## B$_2$MnMo$_2$ (space group Immm)
r2SCAN results
volume: 10.6 A^3/atom

## AgI$_6$Na$_2$Y (space group R3)
r2SCAN+rVV10 results
volume: 37.4 A^3/atom

## Ag$_2$Cu$_2$F$_7$ (space group Fd$\bar{3}$m)
r2SCAN results
volume: 12.6 A^3/atom

## BaGaPdSr (space group R3m)
r2SCAN+rVV10 results
volume: 35.6 A^3/atom

## Al$_2$IrNi$_2$PtTi$_2$ (space group P$\bar{4}$m2)
r2SCAN results
volume: 13.7 A^3/atom

## MoO$_6$U (space group P2$_1$/c)
r2SCAN results
volume: 16.6 A^3/atom
measured: volume = 16.21 Å³/atom (diffraction)

## Au$_3$Bi$_4$O$_{12}$ (space group Im$\bar{3}$)
r2SCAN results
volume: 14.9 A^3/atom

## I$_6$NaSn$_2$Tl (space group R3)
r2SCAN+rVV10 results
volume: 41.5 A^3/atom

## Be2AgCsF6 (space group #15)
r2SCAN results
volume: 14.6 A^3/atom

## C$_{14}$H$_{17}$BF$_2$N$_4$ (space group P$\bar{1}$)
r2SCAN+rVV10 results
volume: 8.9 A^3/atom

## AlAmO$_5$Ta (space group C2/c)
r2SCAN results
volume: 13.3 A^3/atom

## Cs$_2$CuNbS$_4$ (space group Fddd)
r2SCAN+rVV10 results
volume: 29.8 A^3/atom

## CrNiO$_4$Zn (space group Imma)
r2SCAN+U results
volume: 10.1 A^3/atom

## F$_{12}$Ni$_3$Rb$_4$Tl (space group Im$\bar{3}$m)
r2SCAN+U results
volume: 15.1 A^3/atom

## C$_{10}$H$_2$Cl$_4$F$_3$NO$_2$ (space group P$\bar{1}$)
r2SCAN+rVV10 results
volume: 13.5 A^3/atom
measured: volume = 14.04 Å³/atom (113 K, diffraction)

## PtRh$_4$V$_5$ (space group P4/mmm)
r2SCAN results
volume: 13.6 A^3/atom

## CoIMgO$_6$ (space group P312)
r2SCAN results
volume: 10.5 A^3/atom

## CaCl$_4$K$_2$ (space group Pbam)
r2SCAN+rVV10 results
volume: 28.9 A^3/atom

## MgNi2Zn3 (space group P6/mmm)
r2SCAN results
volume: 14.3 A^3/atom

## CsTe$_4$ (space group P2$_1$/c)
r2SCAN+rVV10 results
volume: 40.5 A^3/atom

## Cu$_2$Sc$_3$Ti (space group P4mm)
r2SCAN results
volume: 18.7 A^3/atom

## HfMoO$_6$Sn (space group P4$_2$nm)
r2SCAN results
volume: 12.1 A^3/atom

## GaRu$_4$ScZr$_2$ (space group R$\bar{3}$m)
r2SCAN results
volume: 16.0 A^3/atom

## CsF$_6$HgRh (space group P312)
r2SCAN results
volume: 20.6 A^3/atom

## MoSnTi (space group I4/mmm)
r2SCAN results
volume: 19.1 A^3/atom

## NpO$_3$Tl (space group P4/mbm)
r2SCAN results
volume: 16.4 A^3/atom

## VFe4Rh (space group Cmmm)
r2SCAN results
volume: 12.6 A^3/atom

## Au$_2$K$_2$PuTe$_4$ (space group C2/m)
r2SCAN+rVV10 results
volume: 30.7 A^3/atom

## AlAuFe$_2$ (space group P4mm)
r2SCAN results
volume: 13.8 A^3/atom

## Gd$_3$InS$_6$ (space group Pnnm)
r2SCAN results
volume: 21.9 A^3/atom

## La$_8$SnZn$_2$ (space group C2/m)
r2SCAN results
volume: 31.5 A^3/atom

## CoSn$_3$Ti$_5$ (space group P6$_3$/mcm)
r2SCAN results
volume: 17.7 A^3/atom